Q: What does vdW-DF3-opt1 give for the rhombohedral potassium beryllium phosphide K<sub>4</sub>BeP<sub>2</sub> (11-20) surface (No. 166) (13.8 Å film)?
A: The calculated smallest direct gap is 0.400 eV.

Q: What does HSE06@PBE give for orthorhombic Bi1 I1 Se1 (No. 62)?
A: The calculated smallest direct gap is 2.245 eV.
In experiments on Bi1 I1 Se1 (Pnma), the smallest direct gap is 1.39 eV (film, room-temperature photoluminescence peak).

Task: estimate the HSE06 result for the monoclinic Pb3 Se2 Sn1 Te2 (0 1 0) surface (No. 8) (8.8 Å film).
Answer: calculated smallest direct gap 1.449 eV

Task: estimate the HISS result for a (11-20) slab of hexagonal SrAgBi intermetallic (No. 186) (4.9 Å film).
Answer: calculated smallest direct gap 0.705 eV

Q: What does mBEEF give for a two-dimensional (2D) nanosheet of trigonal palladium vanadium sulfide Pd<sub>3</sub>V<sub>2</sub>S<sub>8</sub> (No. 164) (3 layers)?
A: The calculated smallest direct gap is 1.743 eV.

Q: What does HSE06 give for the trigonal potassium calcium bismuth iodide KCaBiI<sub>6</sub> (11-20) surface (No. 149) (3.9 Å film)?
A: The calculated smallest direct gap is 2.965 eV.

Task: estimate the HSEsol result for the (11-20) surface of In2Ga3AsSb4 (R3m) (8.8 Å film).
Answer: calculated smallest direct gap 1.408 eV

Task: estimate the HISS result for monoclinic Pt1 S5 Se1 Sn2 (No. 8).
Answer: calculated smallest direct gap 2.307 eV and hole mass (harmonic mean over directions) 1.044 m_e

Task: estimate the HSE06 result for the (100) surface of HgZn2SSe2 (I-4m2) (4.0 Å film).
Answer: calculated smallest direct gap 2.531 eV

Q: What does HSE06 give for the orthorhombic lithium bismuth antimonide Li<sub>9</sub>BiSb<sub>2</sub> (0 0 1) surface (No. 71) (20.8 Å film)?
A: The calculated smallest direct gap is 1.199 eV.

Q: What does GW (G0W0@PBEsol) give for the monoclinic Br1 Cs1 Hg1 I2 (0 0 1) surface (No. 11) (8.2 Å film)?
A: The calculated smallest direct gap is 4.748 eV.

Q: What does HSE06 give for a (010) thin film of scandium bismuth sulfide ScBiS<sub>2</sub> (about 7 Å thick ({11-20} on the underlying hexagonal axes), with La for the outermost Sc) (remark: doubtful: the cells may differ in a second way, such as a distortion that only some of them made, so their differences needn't come from the stated change)?
A: The calculated smallest direct gap is 0.401 eV.

Task: estimate the HSE06 result for Cs2CaCd2S4 (C2/m).
Answer: calculated smallest direct gap 2.992 eV

Q: What does HSE06 give for the rhombohedral cadmium mercury zinc sulfide Cd<sub>3</sub>HgZnS<sub>5</sub> (11-20) surface (No. 160) (6.1 Å film)?
A: The calculated smallest direct gap is 2.526 eV.

Q: What does LDA give for the monoclinic Al5 As4 N1 (0 1 0) surface (No. 8) (3.8 Å film)?
A: The calculated smallest direct gap is 2.114 eV.

Task: estimate the HSE06 result for the orthorhombic thallium cadmium iodide Tl<sub>3</sub>Cd<sub>2</sub>I<sub>7</sub> (0 1 0) surface (No. 55) (7.4 Å film).
Answer: calculated smallest direct gap 3.189 eV

Q: What does r2SCAN+D3(BJ)-ATM give for the orthorhombic thallium tantalum selenide TlTaSe<sub>3</sub> (0 0 1) surface (No. 62) (22.1 Å film)?
A: The calculated smallest direct gap is 0.526 eV.

Task: estimate the HSE06 result for the monoclinic cesium vanadium chloride CsVCl<sub>6</sub> (0 1 0) surface (No. 12) (13.8 Å film).
Answer: calculated smallest direct gap 1.977 eV

Q: What does r²SCAN give for YBiO4 (P2/c)?
A: The calculated smallest direct gap is 1.246 eV.

Task: estimate the HSE06 result for the (010) surface of Y2S3 (Pnma) (7.7 Å film).
Answer: calculated smallest direct gap 2.983 eV
Experimentally, bulk Y2S3 (monoclinic, P21/m) has a band gap of 2.58 eV.

Q: What does HSE06 give for KSnH (Ama2)?
A: The calculated smallest direct gap is 0.962 eV.

Task: estimate the GAM result for the rhombohedral Hg3 Se2 Te2 Zn1 (11-20) surface (No. 160) (11.0 Å film).
Answer: calculated smallest direct gap 0.622 eV

Q: What does HSE12 give for the hexagonal cadmium oxide CdO (0001) surface (No. 194) (4.7 Å film)?
A: The calculated smallest direct gap is 2.240 eV.
Experimentally, CdO (Fm-3m) has a smallest direct gap of 2.29 eV (polycrystal, optical, degenerate n-type, annealed at 1000 C, Burstein-shifted, photocurrent spectroscopy).

Q: What does r²SCAN give for the monoclinic In3 P1 Sb2 (0 1 0) surface (No. 8) (6.7 Å film)?
A: The calculated smallest direct gap is 0.773 eV.

Q: What does HSE06 give for the (010) surface of Cu2CdGeSeTe3 (Cm) (4.3 Å film)?
A: The calculated smallest direct gap is 1.995 eV.

Q: What does HSE06+D3(BJ) give for a two-dimensional (2D) nanosheet of trigonal P (No. 164) (1 layer)?
A: The calculated smallest direct gap is 3.043 eV.
Experiment gives P (black phosphorus, 3 layers, Cmce) an optical gap of 0.84 eV (few layers, 3 layers, 300 K, photoluminescence).

Task: estimate the HISS result for the rhombohedral Ag1 O1 Se1 Y1 (11-20) surface (No. 166) (7.9 Å film).
Answer: calculated smallest direct gap 2.407 eV

Q: What does SCAN+rVV10 give for the (010) surface of PbSn2Te3 (Immm) (6.3 Å film)?
A: The calculated smallest direct gap is 0.782 eV.

Task: estimate the HSEsol result for a two-dimensional (2D) nanosheet of orthorhombic Mo1 Se1 Te1 (No. 58) (3 layers).
Answer: calculated smallest direct gap 1.499 eV

Task: estimate the HISS result for the orthorhombic Al1 As1 Ga1 Sb1 (1 0 0) surface (No. 25) (10.5 Å film).
Answer: calculated smallest direct gap 1.623 eV

Q: What does BLYP give for the triclinic gold gallium telluride AuGaTe<sub>3</sub> (0 1 0) surface (No. 2) (6.4 Å film)?
A: The calculated smallest direct gap is 0.374 eV.

Q: What does WC give for the (110) surface of Na3BrI2 (I4/mmm) (9.4 Å film)?
A: The calculated smallest direct gap is 3.813 eV.